Simulation summary

According to PET-MAD-S 1.6 (machine-learned potential), tetragonal Ti₃CaSr₂O₉ (space group P4/mmm) (at 3 GPa) has a V/N of 11.6 Å³/atom.

According to GGA-PBEsol, cubic Ga₃AlP₄ (space group P-43m) (+2.4% biaxial strain in the (001) plane) has a V/N of 20.7 Å³/atom.

According to GGA-PBE, tetragonal SnTi₂Ba₃O₉ (space group P4/mmm) has a V/N of 13.5 Å³/atom.

According to MACE-MPA-0 (machine-learned potential), orthorhombic CTiO₄ (space group Cmmm) has a frequency of the lowest Γ-point optical mode (negative values denote imaginary frequencies) of -765.1 cm⁻¹.

At the GGA-PBE level, trigonal PtCr₃SeTe₃ (space group P3m1) (remark: doubtful: it includes the strain energy of another functional's geometry) shows a ΔH_f of -0.05 eV/atom.

According to LDA (VWN), Al3AsSb2 (space group P3m1) (-3% biaxial strain in the (11-20) plane) (remark: doubtful: it includes the strain energy of another functional's geometry) has an energy difference ΔE with respect to the unstrained lattice of -4.873 meV atom⁻¹.

According to SCAN, TaW5N6 (space group P3m1) has an electronic density of states near the Fermi level (within about 0.4 eV) of 0.649 states/eV per atom.

At the GGA-PBE level, monoclinic Mn₂K₂O₃ (space group P2₁/c) (-2.25% biaxial strain in the (100) plane) shows a net magnetic moment μ of 1.43 μB per atom.

According to revTPSS, monoclinic Sn₂GeSiO₈ (space group Pm) has an average electron effective mass of 0.23 m0.

At the PET-OMAD-S+D3(BJ) (machine-learned potential) level, wurtzite CuCl (space group P6₃mc) (+0.8% uniaxial strain along [1-100]) shows a V/N of 17.9 Å³/atom. As measured, unstrained CuCl (P63mc) has a volume of 21.25 Å³/atom (diffraction).

At the DFT-LDA level, rhombohedral AlLaO₃ shows a calculated E_g of 3.76 eV. When it is measured, the band gap is 5.6 eV (perovskite).

According to r2SCAN+D3(BJ), trigonal MoWSe₃Te (space group P3m1) (-3.6% biaxial strain in the (0001) plane) has a V/N of 20.5 Å³/atom.

According to PET-OMAD-S (machine-learned potential), tetragonal Al₃As₂Sb (space group I-4m2) has a V/N of 24.9 Å³/atom.

At the PET-OMat-S (machine-learned potential) level, tetragonal Ni₂Mo (space group I4/mmm) shows a V/N of 12.4 Å³/atom.

According to GGA-PBEsol, Pt5TlSi (space group P4/mmm) (+2.25% biaxial strain in the (001) plane, other dimensions held) has a mean nearest-neighbour (NN) spacing of 2.589 Å, a smallest first-neighbour distance of silicon of 2.480 Å and a longest Si–X distance (X = first-shell neighbor) of 2.480 Å.

At the DFT-LDA level, ScSbTe3 (space group Cm) (at 1 GPa) shows a V/N of 27.9 Å³/atom.

At the rev-vdW-DF2 level, α-PbO (+1.5% biaxial strain in the (001) plane) (remark: doubtful) shows a m_h* (harmonic average over directions) of 2.671 m0.

According to GGA-PBEsol, fluorite-type MgF₂ has a V/N of 9.9 Å³/atom. In the lab, MgF2 (P42/mnm) shows a volume of 10.87 Å³/atom (diffraction).

According to HSE06@PBE, an ultrathin sheet of GaIn₅Se₆ (+4.8% biaxial strain in its plane) has an E_vac − E_CBM of 4.92 eV.

According to r²SCAN, rhombohedral GaInSe₃ (space group R32) has a bulk modulus K of 70 GPa.

At the HSE06@PBE level, In2GeSiO7 (space group Pm) shows a calculated direct band gap of 3.409 eV.

According to GGA-PBE, hexagonal Al₅Mo (space group P6₃22) has a V/N of 15.5 Å³/atom. Experimentally, it has a volume of 15.43 Å³/atom (diffraction).

At the PBE+D3(BJ) level, tetragonal AlBAs₂ (space group P-4m2) shows an elastic tensor component C33 of 186.9 GPa, an elastic tensor component C44 of 75.76 GPa, a Poisson's ratio (Voigt–Reuss–Hill average) of 0.216, an empirically estimated Vickers hardness of 9.655 GPa, a longitudinal sound speed in the polycrystalline material of 6.400 km s⁻¹ and a polycrystalline shear wave velocity of 3.851 km s⁻¹.

At the GGA-PBEsol level, orthorhombic Li₅Cl₄Br (space group Immm) (-1.2% biaxial strain in the (010) plane) shows an a-axis lattice constant of 3.585 Å, a lattice constant b of 5.186 Å, a c-axis lattice parameter of 17.94 Å, a theoretical density of 2.553 g/cc, a mean nearest-neighbour (NN) spacing of 2.502 Å and a smallest first-neighbour distance of bromine of 2.593 Å.

At the GGA-PBE level, orthorhombic Pt₆Co₅Fe (space group Cmmm) (+1.5% biaxial strain in the (001) plane) shows an electronic density of states near the Fermi level (within about 0.4 eV) of 1.136 states/eV per atom, a degree of spin polarisation around E_F of -59.88 %, a maximum site-projected spin moment of 3.005 μB, an energy difference ΔE with respect to the unstrained lattice of 7.661 meV atom⁻¹ and a mean in-plane normal stress in the tension-positive convention of 6.114 GPa.

According to optB88-vdW, monoclinic GaAlSc₂O₆ (space group Cm) (+2.4% biaxial strain in the (010) plane, other dimensions held) has an average electron effective mass of 0.52 m0.

According to GGA-PBE, tetragonal SnSi₃Ge₄ (space group P-4m2) (+1.6% uniaxial strain along [001], other dimensions held) (remark: without LO-TO splitting) has an ω_max(Γ) of 376 cm⁻¹.

At the GGA-PBEsol level, FeB-type HfSi (space group Pnma) (+4.5% shear strain between [001] and [010]) shows an electronic density of states near the Fermi level (within about 0.2 eV) of 0.221 states/eV per atom, an energy difference ΔE with respect to the unstrained lattice of 9.036 meV atom⁻¹ and a shearing stress (τ) of 3.859 GPa.

According to DFT-LDA, B1 GaN has a V/N of 9.3 Å³/atom. Measurements on GaN (P63mc) find a volume of 11.52 Å³/atom (diffraction).

At the GGA-PBEsol level, orthorhombic Sn₃TiO₈ (space group Pmmm) (on the lattice of HfSn3O8) shows a mean nearest-neighbour (NN) spacing of 2.166 Å and a mean distance d_avg of the 8 nearest atoms from the Ti site of 2.151 Å.

At the PBE+D3 level, trigonal ZnHgSe₂ (space group P3m1) (remark: without LO-TO splitting) shows an ω_max(Γ) of 228 cm⁻¹.

At the GGA-PBEsol level, orthorhombic MnCrSb₂ (space group Pnnm) (on the lattice of CrMnAs2) shows a net magnetic moment μ of 0.96 μB per atom.